Computed values

Calculations on YPtSb (yttrium platinum antimonide) (F4̄3m, cubic) with HSEsol yield a unit-cell parameter a of 6.509 Å. Experiment gives it a = 6.532 Å (powder).
Calculations on ordered GaSn₀.₅Ge₀.₅S₃ (Fdd2, orthorhombic) with HSE06 yield a unit-cell parameter a of 7.247 Å, a b-axis lattice constant of 45.634 Å and a c-axis length of 11.991 Å. Measurements on it find a = 7.229, b = 45.366, c = 11.607 Å (298 K, diffraction, on the paper's own axes).
With HSE06+D3, we obtain for Eu₃Sb₄S₉ (Pnma, orthorhombic) a unit-cell parameter a of 16.222 Å, a b-axis lattice constant of 3.890 Å and a c-axis length of 23.365 Å. When Eu3Sb4S9 (Pnma) is measured, a = 16.495, b = 4.031, c = 23.843 Å (diffraction, on the paper's own axes).
Calculations on B2 HfRu with r²SCAN-L yield a unit-cell parameter a of 3.242 Å. Measurements on it find a = 3.225 Å (diffraction).
Calculations on hexagonal close-packed rhenium with rVV10 yield a unit-cell parameter a of 2.799 Å and a c-axis length of 4.526 Å. When it is measured, a = 2.758, c = 4.454 Å (hexagonal close-packed).
With r²SCANh, we obtain for cadmium tin phosphide chalcopyrite a unit-cell parameter a of 5.922 Å and a c-axis length of 11.564 Å. As measured, it has a = 5.901, c = 11.514 Å (chalcopyrite, 298 K).
Calculations on covellite copper(II) sulfide (P6₃/mmc, hexagonal) with r²SCAN+rVV10 yield a unit-cell parameter a of 3.756 Å and a c-axis length of 16.255 Å. When it is measured, a = 3.792, c = 16.34 Å (covellite).
Calculations on sulvanite Cu₃VS₄ with HSE06 yield a unit-cell parameter a of 5.458 Å. As measured, it has a = 5.38 Å (H2_4, diffraction).